Computed values

crystal & space group & system & functional & remark & theoretical bandgap energy [eV] & experiment \\
\hline
ordered Zr0.5Ti0.5Si0.5Ge0.5 & Pm & external pressure of 6 GPa & DFT-LDA & - & 0.00 & - \\
ordered MoS0.5Se1.5 & - & two-dimensional structure, in-plane strain: +1.5%, biaxial & PBE0@PBE & - & 2.49 & - \\
MoSSe & - & sheet & HSEsol & - & 2.26 & - \\
ordered Ta0.5Nb0.5ZrSi2 & Pmmm & - & SCAN & - & 0.00 & - \\
InGaAlP3 & Cm & -3% uniaxial strain along [010] & HSE06@PBE & - & 2.01 & - \\
ScP & P63/mmc & - & r²SCAN & - & 0.00 & ScP (Fm-3m): band gap = 1.1 eV \\
HfNbO4 & P-4m2 & lattice parameters set to HfTiO4 values & GGA-PBEsol & - & 0.00 & - \\
WSnSe4 & P-6m2 & - & DFT-LDA & - & 0.00 & - \\
MgZn2O3 & Imm2 & under uniaxial strain of -2% in the [010] direction & vdW-DF & - & 1.83 & MgZn2O3 (alloy, P63mc): band gap = 3.99 eV (film, optical transmission) \\
ordered MoS0.75Te1.25 & Cm & - & DFT-LDA & - & 0.22 & - \\
YScN2 & P4/mmm & - & GGA-PBE & doubtful: the gap is so narrow that the bands may be crossed or inverted & 0.07 & - \\
Cs2PbSnBr6 & Fm-3m & under uniaxial strain of -0.8% in the [001] direction & DFT-LDA & - & 0.52 & - \\
Al2Se3 & R3 & - & GW (G₀W₀@PBE) & - & 2.43 & Al2Se3 (defect wurtzite, P63mc): band gap = 3.1 eV (300 K) \\
LiZn2Pt & Fm-3m & - & r²SCAN & - & 0.00 & - \\
Cu3FeSi4 & R3 & at 7.5 GPa & DFT-LDA & - & 0.00 & - \\
ordered Sn0.5Ge0.5S0.25Se0.75 & Pm & strained +2.25% in shear between [001] and [100] & B3LYP & - & 1.78 & - \\
ordered InTe0.5S0.5 & Fmmm & +0.8% equibiaxial strain in (001) & GGA-PBEsol & - & 0.00 & - \\
TiH2Br2 & Cmmm & - & PBE+D3(BJ) & - & 0.38 & - \\
BiTaTe4 & Pmn2_1 & +1.6% equibiaxial strain in (001) & DFT-LDA & - & 0.00 & - \\
ordered Si0.5Ge0.5 & R-3m & -1% equibiaxial strain in (0001) & GLLB-SC & - & 0.56 & Si0.5Ge0.5 (alloy, amorphous): optical gap = 1.43 eV (film, hydrogenated a-Si,Ge:H, about 50 at.% Ge, magnetron sputtered, Tauc plot) \\
CdZnNBr & R3m & - & DFT-LDA & - & 0.00 & - \\
Ga4PAsSb2 & Cm & -0.8% biaxial strain in the (001) plane & HSE & - & 1.07 & - \\
NbAs & I4_1md & +2% equibiaxial strain in (110) & HSE & doubtful: the step to a band edge, which was taken from another method's bands, may not hold here & 0.00 & unstrained NbAs (I41md): band gap = 0 eV (metallic, no gap) \\
rhombohedral boron subnitride B13N2 & - & external pressure of 4 GPa & GGA-PBEsol & - & 0.00 & - \\
ScPb2TaO6 & Pmm2 & uniaxial [100] strain of -3%, laterally clamped & r²SCAN & - & 2.96 & - \\
Ti4MoAl3 & Cm & - & GGA-PBE & - & 0.00 & - \\
ordered Cd0.5Zn0.5S & P3m1 & - & HSE06@PBE & - & 2.45 & - \\
CuGaI4 & P2/m & at 3 GPa & PBE+D3(BJ) & - & 0.00 & - \\
ordered SnS1.5Se0.5 & P3m1 & strained +1.5% in shear between [11-20] and [1-100] & HSE06@PBE & - & 1.13 & - \\
ordered GaTe0.5Se0.5 & P3m1 & under uniaxial strain of -1.6% in the [11-20] direction & HSE06@PBE & - & 0.81 & GaTe0.5Se0.5 (alloy, monoclinic, C2/m): band gap = 1.8 eV (nanostructure, photoluminescence) \\
CaPd2As2 & I4/mmm & -3% equibiaxial strain in (001) & GGA-PBEsol & - & 0.00 & unstrained CaPd2As2 (I4/mmm): band gap = 0 eV (a metal, no gap) \\
ordered Al0.25In0.75P & Cm & - & HSE06@PBE & - & 1.87 & Al0.25In0.75P (alloy, P63mc): band gap = 2.05 eV (nanostructure, 300 K, cathodoluminescence) \\